With MACE-MPA-0 (machine-learned potential), we obtain for Sn3SiGe4 (R3) an average volume per atom of 25.2 Å3/atom.
With r²SCAN, we obtain for MoAl (Cmmm) (uniaxial [100] strain of +4.5%) an average volume per atom of 15.3 Å3/atom.
Calculations on delta-AuSn (uniaxial [1-100] strain of -1%) with GGA-PBEsol yield an average volume per atom of 23.2 Å3/atom. As measured, unstrained AuSn (P63/mmc) has a volume of 22.35 Å³/atom (diffraction).
Calculations on ZrTi3S8 (C222) with r²SCAN yield a mass density of 3.221 g/cc, a mean distance to the closest neighbouring atom of 2.414 Å, an a-axis lattice constant of 6.920 Å, a b of 10.57 Å, a lattice parameter c of 6.927 Å and a mean distance between the sulfur site and the 3 closest atoms of 2.448 Å.
With PBEsol+D3(BJ), we obtain for a sheet of CuI (-3% uniaxial strain in its plane, at right angles to a shortest lattice vector) a ΔE vs. the undeformed cell of 4.924 meV/atom and an in-plane uniaxial stress (+ tensile, − compressive) of -1.307 N/m.
Calculations on KTaSe3 (Pm-3m) with CHGNet 0.3.0 (machine-learned potential) yield an average volume per atom of 27.4 Å3/atom.
With GGA-PBE, we obtain for TaSi3C4 (P3m1) a mass density of 5.658 g/cc, a mean distance to the closest neighbouring atom of 1.931 Å, an a-axis lattice constant of 3.154 Å, a lattice parameter c of 10.67 Å and a mean distance between the tantalum site and the 4 closest atoms of 2.079 Å.
Calculations on Ti2Ni (I4/mcm) with r²SCAN yield an average volume per atom of 14.7 Å3/atom. Measurements on Ti2Ni (Fd-3m) find a volume of 14.94 Å³/atom (diffraction).
With LDA, we obtain for 211 MAX phase Ti2AlC (under an applied pressure of 12 GPa) (remark: without LO-TO splitting) an ω_max(Γ) of 721 cm^-1.
With GLLB-SC, we obtain for Ga8P7Sb (Cm) (uniaxial [010] strain of +1.5%) a calculated smallest direct gap of 0.738 eV.
With LDA, we obtain for GaAl3As3Bi (R3m) a compression modulus of 64 GPa.
Calculations on CoNi4Si10 (R-3m) with MACE-MPA-0 (machine-learned potential) yield a compression modulus of 173 GPa.
With GGA-PBEsol, we obtain for FePtPdNi (Pmmm) ((010) plane strained biaxially by -4.5%) (remark: doubtful) a ΔE vs. the undeformed cell of 56.72 meV/atom.
With MACE-MPA-0 (machine-learned potential), we obtain for Mg2PCl (R3m) (+1.2% biaxial strain in the (0001) plane) (remark: without LO-TO splitting) an ω_max(Γ) of 371 cm^-1.
With HSE06@PBE, we obtain for cubic sodium thioantimonate (+2% [111] uniaxial strain, lateral dimensions fixed) a calculated bandgap of 2.97 eV.
With rSCAN, we obtain for 4H-Ge (P63/mmc) (at 8 GPa) a calculated smallest direct gap of 0.548 eV.
Calculations on an atomically thin sheet of GaSe (gallium(II) selenide) with GGA-PBE yield an electron affinity χ of 4.00 eV.
Calculations on NiGe (P63/mmc) with r²SCAN yield a polycrystalline longitudinal sound velocity of 5.380 km/s, a polycrystalline shear wave velocity of 2.665 km/s and an elastic-constant Debye temperature T_D of 371.6 K.
Calculations on VFeTiO5 (Cm) with PET-OMat-S (machine-learned potential) yield a Hill shear modulus of 65.94 GPa, a VRH Young's modulus of 174.4 GPa, a Poisson's ratio (Voigt–Reuss–Hill average) of 0.323, a polycrystalline longitudinal sound velocity of 7.833 km/s, a polycrystalline shear wave velocity of 4.008 km/s and an elastic-constant Debye temperature T_D of 586.1 K.
With r²SCAN, we obtain for Ga3Al2As5 (R3m) a calculated smallest direct gap of 1.285 eV. When Al0.40Ga0.60As (alloy, F-43m) is measured, the band gap is 1.92 eV (film, 296 K, band-edge photoluminescence peak energy, composition by AES).
Calculations on RuCuNi (I4mm) with WC yield a calculated bandgap of 0.00 eV.
With r²SCAN, we obtain for In7Te10 (R32) a calculated smallest direct gap of 1.366 eV.
With r²SCAN, we obtain for NiAgCu (P3m1) (remark: doubtful) a Fermi velocity averaged over the Fermi surface of 5.355 10⁵ m/s.
Calculations on YIn2N3 (Immm) (fixed YSc2N3 cell) with MACE-MPA-0 (machine-learned potential) yield a Hill shear modulus of 107.3 GPa and a VRH Young's modulus of 276.8 GPa.